First-principles data

* Hf2Pt9Ga (P4/mmm), neutral Pt vacancy (site 2 of 4), 24-atom cell, from the pure elements: DFT-PBEsol ΔE$_{f}$ 2.25 eV
* CoAg3TiAl3 (P2): DFT-PBEsol average nearest-neighbor distance around Al (CN = 12) 2.803 Å, average nearest-neighbor distance around Ti (CN = 12) 2.786 Å
* Mg$_{3}$Ir$_{2}$CuIn$_{3}$ (P$\bar{6}$2m, No. 189), (10$\bar{1}$0) surface, 6.6 Å film: DFT-r2SCAN surface energy γ 1.34 J m-2
* scheelite-type YVO$_{4}$ (I4$_{1}$/a, No. 88): HSEsol computed maximum gap around the Fermi energy 4.534 eV, computed energy separation between the highest filled and lowest empty states 4.534 eV; vs experiment: YVO4 (I41/amd): band gap 3.78 eV (optical absorption)
* body-centered tetragonal Ga: MACE-MPA-0 (machine-learned potential) mean atomic volume 18.8 A^3/atom; vs experiment: Ga (Cmcm): volume 18.68 Å³/atom (257 K, diffraction)
* SnClI (Pnma), Br substituting for Cl, 1 in 8: DD-r2SCANH computed maximum gap around the Fermi energy 3.444 eV, computed energy separation between the highest filled and lowest empty states 3.444 eV
* AgIn$_{2}$AsSe$_{2}$ (I$\bar{4}$m2, No. 119), (100) surface, 4.3 Å film: HISS+SOC computed VBM–CBM gap 1.40 eV
* Al$_{5}$PAsSb$_{3}$ (Imm2, No. 44), (100) surface, 8.4 Å film: SG4 E$_{vac}$ − E$_{CBM}$ 4.15 eV
* ZrTi$_{2}$Ru$_{3}$ (P4/mmm, No. 123), (110) surface, 8.8 Å film: GAM (remark: doubtful: it includes the strain energy of another functional's geometry) surface energy γ 2.66 J m-2
* MgSn$_{4}$Te$_{5}$ (C2/m, No. 12), point defect Vac$_\text{Te}^{0}$ (site 2 of 3), 30-atom cell, from the pure elements: PET-OMat-S (machine-learned potential) ΔE$_{f}$ 1.92 eV
* Au$_{2}$AgZn (P4/mmm, No. 123), (110) surface, 10.4 Å film: r2SCAN+SOC surface energy γ 0.99 J m-2
* Ni$_{2}$GeO$_{4}$ (Fd$\bar{3}$m, No. 227), point defect Nb$_\text{Ge}$, 1 in 4: DFT-r2SCAN unit cell dimension a 8.296 Å, average distance from the dopant site to its 4 nearest neighbors 1.887 Å, per-atom volume change ΔV/V$_{0}$ 2.731 %